Simulation summary

When orthorhombic manganese(II) molybdate (MnMoO4) (space group Cmmm) (+1% (010) biaxial strain, out-of-plane dimension fixed) is calculated with PET-OMat-S (machine-learned potential), the energy relative to the unstrained cell is 11.49 meV/atom and the mean in-plane stress, positive in tension is 4.873 GPa.

When monoclinic lutetium orthotantalate (LuTaO4) (space group C2) is calculated with PBE (remark: doubtful), the hole mass (harmonic mean over directions) is 2.605 m_e.

We ran PBE+D3(BJ) on rhombohedral Pt3Se4S2 (space group R3) ((0001) in-plane biaxial strain of -2%) and found that its volume is 18.8 Å³ per atom.

When cubic BaFeO3 (space group Pm-3m) (+1% biaxial strain in the (001) plane, other dimensions held) is calculated with PBE, the magnetic moment is 0.70 μB per atom. In experiments on unstrained BaFeO3 (cubic perovskite, Pm-3m), the saturation moment per atom is 0.7 μB (powder, in a saturating field, magnetisation).

When B20 CoSi (space group P213) (at 12 GPa) is calculated with GFN1-xTB (tight binding), the volume is 10.9 Å³ per atom.

When beta-antimony dioxide (uniaxially strained by +0.8% along [001]) is calculated with PBEsol+D3(BJ), the electron effective mass is 0.77 electron masses.

When Hf2Nb3 (space group Fmmm) (+1.5% biaxial strain in the (100) plane, other dimensions held) is calculated with PBE, the density of states within about 0.2 eV of the Fermi level is 1.613 states/eV per atom, the energy relative to the unstrained cell is 6.402 meV/atom and the mean in-plane stress, positive in tension is 3.961 GPa.

We ran PBEsol on Ga2AlN3 (space group Cm) and found that its volume is 11.1 Å³ per atom.

We ran PBE on orthorhombic ordered CdS0.75Te0.25 (space group Amm2) (+3% (010) biaxial strain, out-of-plane dimension fixed) (remark: doubtful) and found that its energy relative to the unstrained cell is 14.54 meV/atom.

We ran PBEsol on LaCuOS (space group P4/nmm) (+2% biaxial strain in the (001) plane) and found that its strain normal to the (001) plane is -2.221 %.

When cubic TlCoCr2 (space group Fm-3m) is calculated with optB86b-vdW, the calculated band gap is 0.00 eV.

We ran LDA on tetragonal FeMn (space group P4/mmm) ((100) in-plane biaxial strain of -4.5%) (remark: doubtful) and found that its volume is 9.3 Å³ per atom.

When an ultrathin sheet of Pt3Se4Te2 (both in-plane lattice constants changed by -1%) is calculated with PBEsol (remark: doubtful), the work function is 4.77 eV.

We ran PBE+U on tetragonal Fe2BaB2O6 (space group I4/mcm) and found that its volume is 14.7 Å³ per atom.

We ran PET-OMat-S (machine-learned potential) on monoclinic NiCo5Ru (space group Cm) (ε = +2.4% along [010], all other strain components zero) and found that its energy relative to the unstrained cell is 6.380 meV/atom and its uniaxial stress, positive in tension is 7.280 GPa.

When an ultrathin sheet of BiSc2SbSe4Te2 (both in-plane lattice constants changed by -1%) is calculated with WC, the hole mass (harmonic mean over directions) is 0.397 m_e.

We ran PET-OMat-S+D3(BJ) (machine-learned potential) on rhombohedral ScSb3Se3Te3 (space group R3m) and found that its formation energy is -0.46 eV per atom.

When Cs2PbSe3 (space group C2/m) is calculated with MS2, the formation energy is -0.85 eV per atom.

When orthorhombic ordered Si0.5Ge0.5 (space group Pmma) (uniaxially strained by -1.6% along [001]) is calculated with PBEsol, the longest distance from Ge to its first shell of neighbours is 2.437 Å and the mean transverse strain is 0.463 %.

We ran PET-MAD-S 1.6+D3(BJ) (machine-learned potential) on monoclinic Zn2Hg3BeTe6 (space group Cm) and found that its shear modulus (Hill average) is 17.76 GPa, its Young's modulus (Hill average) is 47.19 GPa, its Poisson's ratio (Hill average) is 0.328, its longitudinal speed of sound in a polycrystal is 3.176 km/s, its transverse speed of sound in a polycrystal is 1.606 km/s and its elastic Debye temperature is 172.0 K.

We ran PBE on cubic ZrLu3S4 (space group Pm-3m) and found that its formation energy is -1.70 eV per atom.

We ran MACE-MPA-0 (machine-learned potential) on scheelite-type KTcO4 (space group I41/a) (at 12 GPa) and found that its volume is 13.9 Å³ per atom. When KTcO4 (I41/a) at ambient pressure is measured, the volume is 16.99 Å³/atom (diffraction).

We ran PBE on monoclinic VTi3O8 (space group Cm) and found that its formation energy is -2.84 eV per atom.

We ran r2SCAN+rVV10 on trigonal MoTaSe4 (space group P-3m1) and found that its density of states within about 0.4 eV of the Fermi level is 0.334 states/eV per atom.